Computed values

Au2NiSn (R3m, no. 160) by hybrid DFT (HSE06) → volume per atom 18.3 Å^3/atom
MgCd5S5Se (P3m1, no. 156) by DFT-PBEsol → CBM effective mass 0.12 m₀
HgZnSn2Sb4 (Ama2, no. 40) by GAM (remark: doubtful: it includes the strain energy of another functional's geometry) → configurational energy (I-4 ordering taken as zero) 23.50 meV per atom
CoPd4In (Cmmm, no. 65) by DFT (r2SCAN) → magnetization M 0.42 Bohr magnetons per atom
BaNiO2 (Cmcm, no. 63), +2.4% biaxial strain in the (100) plane by MACE-MPA-0 (machine-learned potential) → total energy per atom referenced to zero strain 9.379 meV per atom, mean in-plane stress σ∥ (positive = tensile) 3.511 GPa
NaCrO2 (C2/m) by GW (G₀W₀@r²SCAN) → calculated bandgap 4.48 eV
CTe2 (Pbcn), at 1.5 GPa by DFT (LDA) → lowest q = 0 optical phonon frequency ν_opt (minus sign if imaginary) 18.54 cm-1
Mg4Sc6HfZr (I4/mmm, no. 139), -1% biaxial strain in the (001) plane by DFT (r2SCAN) → N(E) within ~0.4 eV of EF 1.005 states/eV per atom, total energy per atom referenced to zero strain 0.837 meV per atom, mean in-plane stress σ∥ (positive = tensile) -0.546 GPa
LaCu (P63/mmc) by PBEsol+SOC → N(E) within ~0.2 eV of EF 0.985 states/eV per atom
AgScTe2 (I-42d, no. 122) by hybrid DFT (HSE06) → ΔEf -0.84 eV per atom
YTaN2O (P4mm), at 10 GPa by hybrid DFT (HSE06) → a-axis length 3.926 Å, lattice parameter c 4.083 Å, volumetric mass density 8.281 g cm⁻³, average distance from each atom to its closest neighbor 2.007 Å
CaZn2O3 (P3m1, no. 156) by DFT (r2SCAN) (remark: doubtful) → orientationally averaged effective hole mass (harmonic average) 1.232 m₀
Fe2Rh3Ge (P-3m1, no. 164), on the lattice of Fe2Co3Ge by MS2 → N(E) within ~0.4 eV of EF 0.698 states/eV per atom, electron spin polarization in an energy window around EF -55.73 %, largest local magnetic moment (spin contribution) 2.934 Bohr magnetons
NbIrNiAl (P4_2/mmc, no. 131) by DFT-PBEsol → calculated bandgap 0.00 eV
MnPd (P4/mmm) by DFT-PBEsol → volume per atom 13.9 Å^3/atom; vs experiment: volume 14.84 Å³/atom (diffraction)
Pb4Sn4SeTe7 (R3m, no. 160) by MACE-MPA-0 (machine-learned potential) → bulk modulus K 38 GPa